DFT results

OFR2 gives the (001) surface of TiMoSi4 (space group C2/m) (21.2 Å film) an electronic density of states near the Fermi level (within about 0.2 eV) of 0.504 states/eV per atom.
r2SCAN gives P replacing N (P_N) in Hf₂N₂Se (space group P6₃/mmc, hexagonal) (1 in 16) a computed width of the largest electronic gap close to E_F of 0.533 eV and a computed HOMO-LUMO gap of 0.533 eV.
HSE06 predicts that Fe5Ni6Ge (space group Immm) has a computed band gap of 0.00 eV.
HSE06 predicts that the (010) surface of ordered In₀.₆Ga₀.₄P₀.₂As₀.₈ (space group Cm, monoclinic) (4.2 Å film) has an electron affinity of 3.35 eV.
r2SCAN gives a (112̄0)-oriented slab of NaAcTe₂ (about 9 Å thick ({110} on the underlying cubic axes)) an ionization energy of 4.63 eV.
HSE06 gives the (001) surface of BiInS₃ (space group Pnma, orthorhombic) (6.5 Å film) an electron affinity of 3.73 eV.
r2SCAN predicts that WC-type HfS has an a of 3.387 Å, a lattice constant c of 3.427 Å, a volumetric mass density of 10.27 g/cm3, a mean nearest-neighbour distance of 2.600 Å and an avg. distance from Hf to its 6 NNs of 2.600 Å. As measured, it has a = 3.375, c = 3.435 Å (hexagonal).
r2SCAN gives the (112̄0) surface of ScCuOS (space group R3̄m, rhombohedral) (9.0 Å film) a computed band gap of 1.20 eV.
r2SCAN gives Pb replacing Mg (Pb_Mg) in MgCu₅ (space group F4̄3m, cubic) (1 in 4) a ΔE_sub of 1.06 eV.
PBEsol gives the (101̄1) surface of Au₈AgZn₆ (space group R3̄, rhombohedral) (11.9 Å film) an electronic density of states near the Fermi level (within about 0.2 eV) of 0.277 states/eV per atom.
r2SCAN predicts that Se replacing Br (Se_Br) (next to 2 Lu) in a sheet of LuScS₂Br₂ (1 in 12) has a ΔE_sub of 2.53 eV.
AM05 predicts that Ge replacing Si (Ge_Si) (site 2 of 3) in β′-Mg₉Si₅ (1 in 10) (remark: doubtful: it includes the strain energy of another functional's geometry) has a ΔE_sub of -0.29 eV.
HSE12 predicts that NbSe₂Cl₂ (space group P1̄, triclinic) has a computed lowest direct band-gap energy E_dir of 2.341 eV and a directionally averaged hole effective mass (harmonic mean) of 2.203 m_e.
HSE06 gives a (110) film of Ta3Ag2 (about 7 Å thick, with Cu for the outermost Ag) an electronic density of states near the Fermi level (within about 0.2 eV) of 0.467 states/eV per atom.
PBEsol predicts that the (101) surface of Ni₂TlSe₂ (space group I4/mmm, tetragonal) (7.3 Å film) has an electronic density of states near the Fermi level (within about 0.2 eV) of 0.925 states/eV per atom.
HSE06+D3 gives a freestanding sheet of VOF₂ (space group Imm2, orthorhombic) (1 layer) a mean nearest-neighbour distance of 1.780 Å, a vertical height h between the lowest and highest atoms of 2.445 Å, an a of 3.010 Å and a b of 3.730 Å.
HSE12s+SOC gives a (100) film of La2Ru2Ga2C (about 13 Å thick (on the ordered crystal's own axes), with Si for the outermost Ga) an electron work function of 3.69 eV.
HISS predicts that Ta replacing vanadium (Ta_V) in VAl₄O₇ (space group Cmcm, orthorhombic) (1 in 4) (remark: doubtful) has a computed width of the largest electronic gap close to E_F of 1.669 eV.
HSE06 gives NbRh (space group P2/m, monoclinic) a computed band gap of 0.00 eV. In experiments on NbRh (L1_0, P4/mmm), the band gap is 0 eV (a metal, no gap).
r2SCAN gives Pt3PdCoNiSi6 (space group Pm) (remark: doubtful) a mixing energy relative to Pt₃PdNi₂Si₆ and Pt₃PdCo₂Si₆ in the Pmm2 structure of -19.87 meV per atom.
r2SCAN gives Ta₂W₃CrN₆ (space group C2/m, monoclinic) an avg. distance from W to its 6 NNs of 2.195 Å.
HSEsol gives ZrTi₂Mn (space group P4/mmm, tetragonal) an electronic density of states near the Fermi level (within about 0.2 eV) of 0.764 states/eV per atom and an average v_F of 3.126 10⁵ m/s.
HISS predicts that the (110) surface of Ag₂GeTe₃ (space group Cmc2₁, orthorhombic) (6.6 Å film) has a computed lowest direct band-gap energy E_dir of 1.964 eV.
PBEsol predicts that the (100) surface of stannite Cu2HgGeTe4 (space group I-42m) (15.3 Å film) has an electron work function of 4.70 eV.
r2SCAN+rVV10 gives Zn replacing B in magnesium boronitride (space group P4/mmm) (1/8 substitution) a total spin magnetic moment of the cell of 1 μB and a highest spin moment of any atom of 0.123 μB.
r2SCAN predicts that a neutral missing Al atom (v_Al) in ordered CaGa₀.₅Al₀.₅ (space group Cmcm, orthorhombic) (32-atom cell, from the pure elements) has a formation energy E_f of 1.31 eV.
HSE06 gives Fe substituting for Ir in Ba2IrO4 (space group I4/mmm) (1 in 5) an electronic density of states near the Fermi level (within about 0.4 eV) of 0.118 states/eV per atom, a spin polarisation of the electronic states near the Fermi level of -98.48 % and a highest spin moment of any atom of 4.114 μB.
LDA predicts that the (100) surface of ZrTiO4 (space group P-421m) (7.1 Å film) has a computed lowest direct band-gap energy E_dir of 2.626 eV. When bulk ZrTiO4 (alloy, Pbcn) is measured, the band gap is 3.65 eV (diffuse reflectance at room temperature).
N12 predicts that the (110) surface of YAg₂Al₂ (space group P4/nmm, tetragonal) (8.5 Å film) (remark: doubtful: it includes the strain energy of another functional's geometry) has a surface energy of 1.40 J/m^2.
PBEsol gives Hf₂ZrSnO₈ (space group P4̄2m, tetragonal) a computed band gap of 3.97 eV.
r2SCAN+D3(BJ) predicts that a neutral Se interstitial (Seᵢ) in Mo₃VS₅Se₃ (space group P3m1, trigonal) (36-atom cell) has a greatest distance moved by any host atom of 1.668 Å.
PBEsol gives Zr₃RhCo₂Ga₃ (space group P6̄2m, hexagonal) (remark: without LO-TO splitting) a highest-frequency Γ mode without LO–TO splitting of 251 1/cm.